When Ta4SrO6 in No. 123 is calculated with r2SCAN, from the Fermi surface, the direction-averaged plasma frequency is 3.29 eV.
We ran r2SCAN+rVV10, from the Fermi surface on 3R-tantalum(IV) sulfide and found that its direction-averaged plasma frequency is 2.30 eV. As measured, TaS2 (P63/mmc) has a plasma energy of 2.98 eV (roughly, in the basal plane, from the integrated optical conductivity, on a single crystal).
We ran r2SCAN+rVV10, from the Fermi surface on InBa3Na in No. 63 and found that its direction-averaged plasma frequency is 1.35 eV.
We ran r2SCAN, from the Fermi surface on SnSc2Sb in No. 63 and found that its direction-averaged plasma frequency is 2.58 eV.